Calculated properties

Q: What does r2SCAN+U give for MgGe₂VO₆ (R-3)?
A: The mean atomic volume is 9.9 Å3/atom.

Q: What does r²SCAN give for potassium metasilicate (Cmcm)?
A: The mean atomic volume is 16.5 Å3/atom.
As measured, K2SiO3 (P21/c) has a volume of 16.80 Å³/atom (diffraction).

Task: estimate the r2SCAN+rVV10 result for antimony triselenide (C2/m).
Answer: mean atomic volume 27.8 Å3/atom
As measured, Sb2Se3 (Pnma) has a volume of 27.09 Å³/atom (diffraction).

Task: estimate the r2SCAN+U+rVV10 result for NiSb₃O₆ (P2/c).
Answer: mean atomic volume 14.5 Å3/atom

Q: What does r²SCAN give for In₇Si (R-3m)?
A: The mean atomic volume is 26.5 Å3/atom.

Q: What does r²SCAN give for BaLaNbO₅ (P3)?
A: The mean atomic volume is 14.6 Å3/atom.

Task: estimate the r²SCAN result for SrScAlTiO₆ (R3).
Answer: mean atomic volume 10.8 Å3/atom

Q: What does r2SCAN+U give for Fe₄Ge₃O₁₂ (P1)?
A: The mean atomic volume is 10.7 Å3/atom.

Q: What does r²SCAN give for Th₂NiP₂ (P6₃/mmc)?
A: The mean atomic volume is 20.9 Å3/atom.

Q: What does HSE06+D3 give for V₂MoO₇ (P-1)?
A: The mean atomic volume is 13.9 Å3/atom.

Q: What does r2SCAN+rVV10 give for Cu₂Se₃ (Pnnm)?
A: The mean atomic volume is 20.0 Å3/atom.

Task: estimate the r²SCAN result for Sc2Si (P4/mbm).
Answer: mean atomic volume 21.5 Å3/atom

Q: What does r²SCAN give for MoNi₄P (P2₁/m)?
A: The mean atomic volume is 11.3 Å3/atom.

Q: What does r2SCAN+rVV10 give for AgRuS₃ (Pca2₁)?
A: The mean atomic volume is 16.9 Å3/atom.

Q: What does r²SCAN give for Sc₂HfSi (P-4)?
A: The mean atomic volume is 20.7 Å3/atom.

Task: estimate the r²SCAN result for Au₇Sn₂C (P-1).
Answer: mean atomic volume 19.4 Å3/atom

Task: estimate the r2SCAN+rVV10 result for Pt2Ga2Te5 (P-3m1).
Answer: mean atomic volume 26.0 Å3/atom

Q: What does r²SCAN give for Ga₂₇As₂₅N₂ (P1)?
A: The mean atomic volume is 21.7 Å3/atom.

Task: estimate the r²SCAN result for Mn3RuN (Pm-3m).
Answer: mean atomic volume 12.1 Å3/atom

Q: What does r2SCAN+rVV10 give for CuInSn2SiN4 (P21/c)?
A: The mean atomic volume is 14.7 Å3/atom.

Q: What does r2SCAN+rVV10 give for Bi₄TeS₅ (P2₁/m)?
A: The mean atomic volume is 26.8 Å3/atom.

Q: What does HSEsol give for CsSc(AsO₄)F (Pna2₁)?
A: The mean atomic volume is 16.6 Å3/atom.

Q: What does r²SCAN give for Re₉Os₉B₂ (Pmm2)?
A: The mean atomic volume is 13.5 Å3/atom.

Task: estimate the r²SCAN result for Ca₃RhBi₃ (Immm).
Answer: mean atomic volume 29.1 Å3/atom